Calculations on AlGaSeS2 (Cc) with r²SCAN yield a density of 3.46 g/cm³ and a cohesive energy of 3.91 eV/atom. With r²SCAN, we obtain for AlCo4Fe (P3m1) a density of 7.78 g/cm³, an energy above competing phases of 34 meV/atom, a cohesive energy of 4.74 eV/atom and a states at Fermi level of 0.63 per eV per atom. With r²SCAN, we obtain for V2SiC(10-12) (P6_3/mmc) a work function of 3.79 eV. With r²SCAN, we obtain for Ti4AlN2 (Cmcm) a phonon-limited resistivity at 300 K along the best direction in r2SCAN, with any correction for spin-orbit coupling of 20.68 μΩ cm. With derived from AMSET without the carriers' screening of phonons (r2SCAN's bands fitted to HSE06's, with spin-orbit coupling), and from the phonons' Boltzmann equation (r2SCAN), we obtain for antiperovskite BiCa3N a peak figure of merit with holes at 600 K for the lattice scaled from 300 K of 0.141. Calculations on Sn2Ni2VSc (R3m) with perturbation theory (r2SCAN) yield an electronic permittivity, as AMSET was given it of 24.5. Calculations on Ag5Mg3 (Cmmm) with r²SCAN yield a net magnetic moment of 0.00 μB per atom. Calculations on AcNaS2 (I4_1/amd) with HSE yield a calculated band gap of 3.67 eV. With r²SCAN, we obtain for NbZr3C (C2/m) a volume of 18.6 Å³ per atom. Calculations on wurtzite-stannite MgCu2SiS4 with HSE yield a formation energy of -0.86 eV per atom. Calculations on NaSbTe2 (R-3m) with r²SCAN yield a calculated band gap of 0.98 eV. In the lab, NaSbTe2 (alloy, Fm-3m) shows a band gap of 0.47 eV. With Boltzmann equation in the hybrid HSE06, we obtain for CaGe(PO4)2 (C2/c) a share of the lattice thermal conductivity that is tunnelling between modes in HSE06 at 300 K of 13.6 %, a ratio of the best direction's lattice thermal conductivity to the worst's at 300 K by the Boltzmann equation in HSE06 of 2.25, a lattice thermal conductivity in its worst direction at 300 K by the Boltzmann equation in HSE06 of 2.14 W/(m K), a mean width of the phonons, as a share of their frequency, in HSE06 at 300 K of 2.4 % and a mean lattice thermal conductivity at 300 K by the Boltzmann equation in HSE06 of 3.42 W/(m K). Calculations on CuY4Te3 (Cmmm) with HSE (remark: without scattering by electrons; metallic, and in good metals electrons carry most of the heat; the lattice part leaves out scattering by electrons, so may be too high) yield a lattice thermal conductivity along a at 300 K by the Boltzmann equation in HSE06 of 8.29 W/(m K), a lattice thermal conductivity along b at 300 K by the Boltzmann equation in HSE06 of 6.43 W/(m K), a lattice thermal conductivity along c at 300 K by the Boltzmann equation in HSE06 of 7.61 W/(m K), a mean lattice thermal conductivity with one isotope of each element at 300 K by the Boltzmann equation in HSE06 of 7.54 W/(m K) and a lattice thermal conductivity in its best direction at 300 K by the Boltzmann equation in HSE06 of 8.29 W/(m K). Calculations on KLiGeF6 (P312) with r2SCAN+rVV10 yield a volume of 14.0 Å³ per atom. With r²SCAN, we obtain for TaHfN (P3m1) a shear modulus of 137 GPa and a Young's modulus of 346 GPa. With r²SCAN, we obtain for Y2LiSi2 (P4/mbm) a formation energy of -0.71 eV per atom. Calculations on Al2SiTe (I-42d) with Boltzmann equation in r2SCAN yield a share of the lattice thermal conductivity that is tunnelling between modes at 300 K by the Boltzmann equation in r2SCAN of 0.67 %, a ratio of the best direction's lattice thermal conductivity to the worst's at 300 K by the Boltzmann equation in r2SCAN of 1.10, a lattice thermal conductivity in its worst direction at 300 K by the Boltzmann equation in r2SCAN of 14.77 W/(m K), a mean width of the phonons, as a share of their frequency, at 300 K by the Boltzmann equation in r2SCAN of 0.67 % and a mean lattice thermal conductivity in r2SCAN at 300 K of 15.78 W/(m K). With HSE, we obtain for SnS2 (Pa-3) a calculated band gap of 0.00 eV. In experiments on SnS2 (2H), the band gap is 2.18 eV. With vdW-DF3-opt2, we obtain for Sc2NCl2 (P-3m1) a calculated band gap of 0.00 eV. Calculations on RuBaB (P4/nmm) with r²SCAN yield a volume of 25.8 Å³ per atom. Calculations on Li3Mg2Sn3 (Immm) with r2SCAN+rVV10 yield a bulk modulus of 41 GPa. Calculations on Ti4CoSe8 (C2/m) with r²SCAN (remark: the magnetic order is undecided) yield a net magnetic moment of 0.11 μB per atom. Calculations on Zr3Sc2N4 (C2/m) with r²SCAN yield a phonon-limited resistivity at 300 K along the best direction in r2SCAN of 29.34 μΩ cm, a ratio of the highest to the lowest resistivity by direction in r2SCAN of 1.58, a phonon-limited resistivity at 77 K by Ziman's formula in r2SCAN of 2.78 μΩ cm, a rise of the phonon-limited resistivity with temperature at 300 K in r2SCAN of 0.442 % per K, a Drude lifetime of the electrons at 300 K in r2SCAN of 11.9 fs and a plasma energy in r2SCAN of 3.40 eV. Calculations on Nb3TaLi4O12 (R3) with HSE06, of the electrons alone, at long wavelengths yield a birefringence of 0.048 and a refractive index of 2.119.